Calculations on ordered Si0.5Ge0.5 [P-6m2] (ε_biax = -1.5% in the (10-10) plane) with PBEsol yield a mean atomic volume of 21 Å³ per atom. With PET-OMat-S (machine-learned potential), we obtain for WAlCu [I4mm] a mean atomic volume of 14 Å³ per atom. Calculations on ordered Hf0.5Zr0.5Se1.75Te0.25 [Cm] (-1% [001] uniaxial strain) with r²SCAN+D3(BJ) yield a mean atomic volume of 26 Å³ per atom. With LDA, we obtain for C4H10S [P1] a mean atomic volume of 8 Å³ per atom. As measured, C18H10Cl2N2O4 (P21/c) at ambient pressure has a volume of 10.73 Å³/atom (305 K, diffraction). Calculations on C18H10Cl2N2O4 [P21/c] (at 2 GPa) with BEEF-vdW yield a mean atomic volume of 10 Å³ per atom. Calculations on ZnCdGe2P3As [P1] with PBEsol yield a mean atomic volume of 22 Å³ per atom. Experiment gives unstrained Ge (P43212) a volume of 20.45 Å³/atom (diffraction). With r2SCAN, we obtain for Ge [P43212] (-1.5% biaxial strain in the (100) plane) a mean atomic volume of 20 Å³ per atom. Calculations on C12H10Cl2CdN2O4 [P-1] with r²SCAN+D3(BJ) yield a mean atomic volume of 11 Å³ per atom.